Simulation summary

Nd2CrN3 (space group Immm) | r2SCAN (remark: 4f moments left out) | largest atomic moment: 2.05 μB | magnetisation: 0.00 T | size of the spin polarisation at Fermi level: 0.0 % | lead of parallel spins over the best other order: -187 meV per magnetic atom
Rb2CuMgF6 (space group Pmmm) | r2SCAN | largest atomic moment: 0.81 μB | magnetisation: 0.09 T | lead of parallel spins over the best other order: 2 meV per magnetic atom
Cs3FeF5 (space group P4/mmm) | r2SCAN+U | largest atomic moment: 3.44 μB | magnetisation: 0.00 T | lead of parallel spins over the best other order: -22 meV per magnetic atom
Y3FeC (space group Cmcm) | PBE | largest atomic moment: 2.01 μB | magnetisation: 0.00 T | size of the spin polarisation at Fermi level: 0.0 % | lead of parallel spins over the best other order: -23 meV per magnetic atom
TbMnSi (space group P4/nmm) | r2SCAN (remark: 4f moments left out) | largest atomic moment: 3.60 μB | magnetisation: 0.00 T | size of the spin polarisation at Fermi level: 0.0 % | lead of parallel spins over the best other order: -177 meV per magnetic atom; vs measured: ordered moment 8.45 μB (for Tb, 2 K, neutron powder diffraction)
Cs2AgMnTe4 (space group I-4m2) | r2SCAN+rVV10 | largest atomic moment: 4.35 μB | magnetisation: 0.00 T | size of the spin polarisation at Fermi level: 0.0 % | lead of parallel spins over the best other order: -96 meV per magnetic atom
Ba6Ni5O16 (space group Cm) | r2SCAN+U (remark: the magnetic order is undecided) | largest atomic moment: 1.97 μB | magnetisation: 0.12 T | lead of parallel spins over the best other order: 0.0 meV per magnetic atom
Li2MnN2 (space group I-4) | r2SCAN+rVV10 | largest atomic moment: 2.57 μB | magnetisation: 0.00 T | size of the spin polarisation at Fermi level: 0.0 % | lead of parallel spins over the best other order: -60 meV per magnetic atom
LiCrTe2 (space group Fd-3m) | r2SCAN | largest atomic moment: 3.23 μB | magnetisation: 0.37 T; vs measured: LiCrTe2 (P-3m1): ordered moment 3.09 μB (for Cr, 1.8 K, neutron powder diffraction)
Cs2La2CoS5 (space group P3m1) | r2SCAN+rVV10 | largest atomic moment: 2.41 μB | magnetisation: 0.00 T | lead of parallel spins over the best other order: -58 meV per magnetic atom
CrTiO3 (space group P-1) | r2SCAN+rVV10 | largest atomic moment: 2.35 μB | magnetisation: 0.00 T | lead of parallel spins over the best other order: -48.9 meV per magnetic atom
KLiMn2O5 (space group P1) | PBEsol | largest atomic moment: 2.32 μB | magnetisation: 0.00 T | lead of parallel spins over the best other order: -21 meV per magnetic atom
NaMnTe2 (space group I212121) | r2SCAN | largest atomic moment: 4.03 μB | magnetisation: 0.00 T | lead of parallel spins over the best other order: -1.7 meV per magnetic atom
SrCa2MnN3 (space group P21/m) | r2SCAN | largest atomic moment: 1.37 μB | magnetisation: 0.20 T | size of the spin polarisation at Fermi level: 100 % | lead of parallel spins over the best other order: 14 meV per magnetic atom
Sr2NiIrO6 (space group I4/m) | r2SCAN | largest atomic moment: 1.70 μB | magnetisation: 0.00 T | lead of parallel spins over the best other order: -9 meV per magnetic atom
RbMnCl3 (space group Pm-3m) | r2SCAN+U+rVV10 | largest atomic moment: 4.45 μB | magnetisation: 0.00 T | lead of parallel spins over the best other order: -44 meV per magnetic atom; vs measured: RbMnCl3 (phase not stated): ordered moment 4.2 μB (for Mn, 4.2 K, from (102) magnetic line, neutron diffraction)
CsLiMn2As2 (space group P4/nmm) | r2SCAN+rVV10 | largest atomic moment: 4.04 μB | magnetisation: 0.00 T | lead of parallel spins over the best other order: -416 meV per magnetic atom
HgOs2O6 (space group Fd-3m) | r2SCAN | largest atomic moment: 0.44 μB | magnetisation: 0.00 T | size of the spin polarisation at Fermi level: 0.0 % | lead of parallel spins over the best other order: -15 meV per magnetic atom
Sr3MnO4 (space group Fmmm) | r2SCAN+U | largest atomic moment: 3.81 μB | magnetisation: 0.00 T | lead of parallel spins over the best other order: -86 meV per magnetic atom
Fe9Co3Ni4 (space group Pm-3m) | r2SCAN | largest atomic moment: 3.09 μB | magnetisation: 2.25 T | size of the spin polarisation at Fermi level: 76 % | lead of parallel spins over the best other order: 122 meV per magnetic atom
Cs2RhAsH6 (space group P-3m1) | r2SCAN | largest atomic moment: 0.38 μB | magnetisation: 0.00 T
Fe3Sb2 (space group P-6m2) | r2SCAN | largest atomic moment: 2.83 μB | magnetisation: 1.04 T | size of the spin polarisation at Fermi level: 42 % | lead of parallel spins over the best other order: 21 meV per magnetic atom
Rb2AlCrF6 (space group Fm-3m) | r2SCAN+U | largest atomic moment: 4.10 μB | magnetisation: 0.39 T | lead of parallel spins over the best other order: 0.0 meV per magnetic atom
Mn2FeSb2 (space group Pnma) | r2SCAN | largest atomic moment: 3.72 μB | magnetisation: 0.00 T | size of the spin polarisation at Fermi level: 0.0 % | lead of parallel spins over the best other order: -45 meV per magnetic atom
MnCoIrSi (space group P4/nmm) | r2SCAN | largest atomic moment: 3.41 μB | magnetisation: 1.19 T | size of the spin polarisation at Fermi level: 100 % | lead of parallel spins over the best other order: 82 meV per magnetic atom
FeMo(SO4)3 (space group R3) | r2SCAN | largest atomic moment: 3.91 μB | magnetisation: 0.10 T | lead of parallel spins over the best other order: -82 meV per magnetic atom
EuNiGe (space group Pnma) | r2SCAN | largest atomic moment: 6.73 μB | magnetisation: 1.29 T | size of the spin polarisation at Fermi level: 46 % | lead of parallel spins over the best other order: 4 meV per magnetic atom
EuSb2O4I (space group P4/mmm) | r2SCAN (remark: the magnetic order is undecided) | largest atomic moment: 6.06 μB | magnetisation: 0.00 T | size of the spin polarisation at Fermi level: 0.0 % | lead of parallel spins over the best other order: -2 meV per magnetic atom
GdAuSn (space group Pnma) | r2SCAN | largest atomic moment: 7.22 μB | magnetisation: 1.22 T | size of the spin polarisation at Fermi level: 34 % | lead of parallel spins over the best other order: 15 meV per magnetic atom
CsNaMn2As2 (space group P4mm) | r2SCAN+rVV10 | largest atomic moment: 3.97 μB | magnetisation: 0.00 T | lead of parallel spins over the best other order: -408.6 meV per magnetic atom
MnCoGe (space group P-62m) | r2SCAN | largest atomic moment: 3.55 μB | magnetisation: 1.39 T | size of the spin polarisation at Fermi level: 58 % | lead of parallel spins over the best other order: 112 meV per magnetic atom; vs measured: MnCoGe (hexagonal Ni2In-type, P63/mmc): ordered moment 2.4 μB (for Mn, NMR); MnCoGe (orthorhombic TiNiSi-type, Pnma): saturation moment per atom 1.287 μB (literature measurement)
CrSbO4 (space group Cmmm) | r2SCAN | largest atomic moment: 2.40 μB | magnetisation: 0.00 T | lead of parallel spins over the best other order: -5 meV per magnetic atom